1T-manganese ditelluride (space group P-3m1) by LDA -> net spin moment 0.73 μB per atom
CoZn2V2O8 (space group C2/c) by r2SCAN -> net spin moment 0.23 μB per atom
Bi2FeAlO6 (space group R-3), (0001) biaxial strain, ε∥ = +2%, ε⊥ = 0 by LDA+U -> net spin moment 0.50 μB per atom
Ca3Ni3In (space group Pnma) by PBE -> net spin moment 0.00 μB per atom
spinel magnesium chromite, under 5 GPa by r2SCAN+rVV10 -> net spin moment 0.86 μB per atom
MnVO4 (space group Cmmm) by LDA -> net spin moment 0.51 μB per atom
TiReSe4 (space group P-6m2), at the lattice parameters of WReSe4 by PBE+D3(BJ) (remark: doubtful) -> net spin moment 0.06 μB per atom
Ta11Nb2Cr6Fe7 (space group R-3m) by PBE -> net spin moment 0.34 μB per atom
FeNiB (space group Fmmm), +3% uniaxial strain along [001], other dimensions held by PBE -> net spin moment 0.65 μB per atom
CdMnGeO4 (space group Imma), +2.4% biaxial strain parallel to (001) by PBEsol -> net spin moment 0.00 μB per atom
chromium(III) tantalate (space group Cmmm) by HSE06 -> net spin moment 0.50 μB per atom
Ca2YV3O8 (space group P-1) by PBE+U -> net spin moment 0.43 μB per atom
vanadium(V) sulfide (space group Cmmm) by PBE -> net spin moment 0.12 μB per atom
LaMnFeGe2 (space group I-4m2), [110] axis strained by +4.5%, remaining dimensions unchanged by PBEsol -> net spin moment 0.94 μB per atom
FeCoNi (space group Imm2) by LDA -> net spin moment 1.59 μB per atom; vs experiment: Fe0.3333Co0.3333Ni0.3333 (alloy, Fm-3m): saturation moment per atom 1.7 μB (5 K, SQUID magnetometry)
FePt2Cu (space group Pmmm), -2% uniaxial strain along [010] by PBE -> net spin moment 0.00 μB per atom